{"formula": "rhombohedral rubidium gold tin silicide (Rb2Au6SnSi)", "sg": "R3m, #160", "xc": "SevenNet-0 (machine-learned potential)", "energy of formation [eV/atom]": -0.3}
{"formula": "hexagonal cesium tin antimonide (CsSnSb)", "sg": "P63mc, #186", "case": "(11-20) surface plane, film 4.5 angstroms in thickness", "xc": "DFT-PBEsol", "ionization energy [eV]": 2.9}
{"formula": "monoclinic CoNi2Sn4 intermetallic", "sg": "C2/m, #12", "case": "(110) surface plane, film 7.6 angstroms in thickness", "xc": "HSE03", "work function [eV]": 4.5}
{"formula": "L12 Ni3Ge", "sg": "Pm-3m, #221", "case": "Bi-on-Ge substitution, sublattice concentration 1/8", "xc": "BEEF-vdW", "density of states within about 0.4 eV of the Fermi level [states/eV per atom]": 0.708}
{"formula": "cubic chromium gallium arsenide (Cr6GaAs)", "sg": "Pm-3, #200", "case": "Hg-on-Ga substitution, sublattice concentration 1/4", "xc": "TM", "density of states within about 0.4 eV of the Fermi level [states/eV per atom]": 0.799}
{"formula": "monoclinic Ba1 F1 S1", "sg": "C2/m, #12", "xc": "DFT-HSE06", "calculated widest gap near the Fermi level [eV]": 3.664, "calculated gap between filled and empty levels [eV]": 3.664, "expt.": "band gap = 2.7 eV (optical reflectance)"}
{"formula": "orthorhombic Hg1 Na1 O4 P1", "sg": "Cmcm, #63", "xc": "B3LYP", "calculated widest gap near the Fermi level [eV]": 3.626, "calculated gap between filled and empty levels [eV]": 3.626}
{"formula": "orthorhombic Ba6Mg2In intermetallic", "sg": "Fmmm, #69", "case": "(100) surface plane, film 9.1 angstroms in thickness", "xc": "DFT-r2SCAN", "density of states within about 0.2 eV of the Fermi level [states/eV per atom]": 0.990}
{"formula": "InGa4Al3N8", "sg": "Pm", "xc": "DD-RSH-CAM", "calculated widest gap near the Fermi level [eV]": 3.812, "calculated gap between filled and empty levels [eV]": 3.812}
{"formula": "LaPd2Ga", "sg": "R-3m", "case": "(11-20) surface, 8.8 Å film", "xc": "DFT-HSE06", "work function [eV]": 3.7}
{"formula": "hexagonal lanthanum nickel silicide (LaNi6Si4)", "sg": "P-6m2, #187", "case": "Ga-on-Si substitution (9-fold site), sublattice concentration 1/12", "xc": "DFT-PBEsol", "density of states within about 0.4 eV of the Fermi level [states/eV per atom]": 0.563}
{"formula": "monoclinic titanium gallium carbide (Ti3GaC)", "sg": "C2/m, #12", "case": "(110) surface plane, film 11.8 angstroms in thickness", "xc": "DFT-r2SCAN", "surface energy [J/m2]": 2.5}
{"formula": "PdNi3In6", "sg": "P3m1", "case": "neutral C interstitial, 30-atom cell", "xc": "vdW-DF3-opt2", "density of states within about 0.4 eV of the Fermi level [states/eV per atom]": 0.337}
{"formula": "tetragonal BaPdGa6 intermetallic", "sg": "P4/mmm, #123", "case": "In-on-Pd substitution, sublattice concentration 1/4", "xc": "rev-vdW-DF2", "remark": "doubtful: it includes the strain energy of another functional's geometry", "substitution energy [eV]": 1.5}
{"formula": "monoclinic Ba2 Ca7 Se3 Te6", "sg": "Cm, #8", "xc": "DFT-HSE06", "energy of formation [eV/atom]": -2.0}
{"formula": "tetragonal Co8Al intermetallic", "sg": "I4/mmm, #139", "xc": "DFT-PBEsol", "energy of formation [eV/atom]": -0.1}